MgSb2O6 (P-31m) by r2SCAN+rVV10 => ΔEf -1.94 eV/atom [experimental value: MgSb2O6 (P42/mnm): formation enthalpy -1733 kJ/mol (at 298 K, from the Gibbs energy and entropy)]
Ca4NiCo3Si8O24 (P1) by r2SCAN+U => ΔEf -2.88 eV/atom
BaY2Sn2Se (Pmmn) by r2SCAN+rVV10 => ΔEf -1.35 eV/atom
aluminum phosphide (Fd-3) by r²SCAN => ΔEf -0.39 eV/atom [experimental value: AlP (F-43m): formation enthalpy -164.5 kJ/mol (298 K, relative to white phosphorus)]